BaHfZn2 [P4/mmm, No. 123], +2% [110] uniaxial strain
functional: r2SCAN
frequency of the lowest Γ-point optical mode (negative values denote imaginary frequencies): 61.62 cm⁻¹

AlN5Sc3Y [Cm, No. 8]
functional: PBEsol
remark: doubtful
maximum first-shell bond length around nitrogen: 2.374 Å

MnP-type platinum silicide
functional: PBE
V/N: 15 Å^3/atom
experiment: volume 14.79 Å³/atom (diffraction)

SeTe3W2 [Pm, No. 6], -1.5% [010] uniaxial strain
functional: r2SCAN+D3(BJ)
V/N: 25 Å^3/atom

AlN3Sc2 [Immm, No. 71], biaxially strained by +1.5% in the (001) plane
functional: r2SCAN
V/N: 11 Å^3/atom

Fe2O3Rb2 [Pnma, No. 62]
functional: PBE+U
net magnetic moment μ: 0.0 μ_B/atom

Ag2BaS4Sn [C2/m, No. 12]
functional: LDA
V/N: 21 Å^3/atom
experiment: Ag2BaS4Sn (I222): volume 24.78 Å³/atom (diffraction)

HfV3O8 [P-4m2]
functional: MACE-MPA-0 (machine-learned potential)
V/N: 10 Å^3/atom

HgS2Se2Zn3 [Cm, No. 8]
functional: vdW-DF
directional harmonic mean hole mass ⟨1/m_h*⟩⁻¹: 0.307 m_0

Li2TaNbO6 [R-3], at 2.5 GPa
functional: PBE
computed energy band gap: 2.8 eV

MoS3Ti [P2_1/m, No. 11]
functional: PBEsol
mean density of states in a window of roughly ±0.2 eV centred on E_F: 0.339 states/eV per atom

cubic BaTiO3 [Pm-3m], +0.8% biaxial strain in the (001) plane
functional: HSE06
computed energy band gap: 3.0 eV
experiment: unstrained BaTiO3 (Pm-3m): band gap 3.41 eV (thermal gap from high-temperature equilibrium conductivity (above 600 C), conductivity minimum vs PO2)

BiSb [R3m]
functional: PBEsol
frequency of the lowest Γ-point optical mode (negative values denote imaginary frequencies): 77.11 cm⁻¹

B2 MnNi [Pm-3m, No. 221], +2.4% biaxial strain parallel to (110), zero out-of-plane strain
functional: PBE+rVV10L
remark: not the ground state
mean density of states in a window of roughly ±0.4 eV centred on E_F: 0.829 states/eV per atom
max. atomic spin moment m_s: 3.517 μ_B

As2Cl2ScTa [P2/m, No. 10]
functional: r2SCAN+rVV10
mean density of states in a window of roughly ±0.2 eV centred on E_F: 0.366 states/eV per atom

KTaO3 [Pm-3m], -1.6% biaxial strain in the (001) plane
functional: PBE
V/N: 13 Å^3/atom
experiment: unstrained KTaO3 (Pm-3m): volume 12.69 Å³/atom (298 K, diffraction)

O8Ru3Ti [C2/m, No. 12]
functional: PBE
computed energy band gap: 0.0 eV

Ba2O6SnZr [Fm-3m, No. 225]
functional: PBE0@PBE
computed smallest direct gap: 6.747 eV
experiment: BaZr0.5Sn0.5O3 (alloy, Pm-3m): band gap 4.2 eV (UV-vis diffuse reflectance at room temperature)

CsHgBr3 [Pm-3m]
functional: WC
V/N: 34 Å^3/atom
experiment: volume 38.42 Å³/atom (diffraction)

HgK2Te4Ti [I-42m, No. 121], biaxially strained by -1.5% in the (001) plane
functional: MACE-MPA-0+D3(BJ) (machine-learned potential)
strain energy per atom: 1.555 meV/atom
mean in-plane stress σ_∥ (positive = tensile): -0.518 GPa

3R-CaSi2 [R-3m], started as R-3m (form 1)
functional: PBEsol
lattice parameter a: 3.811 Å
cell parameter along the c axis: 15.68 Å
theoretical density: 2.430 g/cm^3
average distance from each atom to its closest neighbor: 2.624 Å
shortest distance between calcium and a neighbouring atom: 3.061 Å
experiment: a = 3.825, c = 15.882 Å (3-layer polytype, powder X-ray diffraction); CaSi2 (C12, R-3m): density 2.5 g/cm³

CaMg2Sb2 [P-3m1], +0.5% uniaxial strain along [11-20]
functional: PET-OMAD-S+D3(BJ) (machine-learned potential)
V/N: 26 Å^3/atom
experiment: unstrained CaMg2Sb2 (P-3m1): volume 28.51 Å³/atom (diffraction)

As3Ga5InP3 [P3m1, No. 156]
functional: PET-OMat-S+D3(BJ) (machine-learned potential)
V/N: 22 Å^3/atom

CLaOSc [R3m, No. 160], with the lattice vectors of LaLuCO
functional: WC
remark: doubtful
mean density of states in a window of roughly ±0.2 eV centred on E_F: 0.138 states/eV per atom

CsGeI2Br [Pmmm], -1% biaxial strain in the (001) plane
functional: PET-OMAD-S (machine-learned potential)
remark: without LO-TO splitting
top zone-centre optical mode: 138 cm⁻¹

Pb2Si2CGe3 [Cmm2]
functional: SevenNet-l3i5 (machine-learned potential)
remark: without LO-TO splitting
top zone-centre optical mode: 823 cm⁻¹

HfTaTe4, 2D sheet, both in-plane lattice constants changed by +2%
functional: PBEsol
workfunction: 4.6 eV

Ru2TaTi [P4/mmm, No. 123], biaxially strained by +0.5% in the (001) plane
functional: PBEsol
remark: doubtful: the average over energy may be far from the value at the Fermi level itself, and can even change the other way
mean density of states in a window of roughly ±0.2 eV centred on E_F: 0.791 states/eV per atom

GaInSeTe [Amm2, No. 38]
functional: PW91
mean density of states in a window of roughly ±0.4 eV centred on E_F: 0.066 states/eV per atom

In7Te10 [R32, No. 155], biaxially strained by -2.4% in the (11-20) plane
functional: PBEsol
cell parameter along the c axis: 18.42 Å
theoretical density: 5.904 g/cm^3
average distance from each atom to its closest neighbor: 2.771 Å
d_min(In–first shell): 2.732 Å
maximum first-shell bond length around indium: 2.867 Å
(11-20) out-of-plane strain: 2.069 %
experiment: unstrained In7Te10 (R32): a = 14.873, c = 18.91 Å (diffraction)

InSe [Pnma]
functional: PBEsol
mean density of states in a window of roughly ±0.2 eV centred on E_F: 0.263 states/eV per atom
energy per atom referenced to the Pnnm structure: 101.6 meV/atom

HfO8Si2Sn [Pm, No. 6]
functional: PBEsol
computed smallest direct gap: 2.301 eV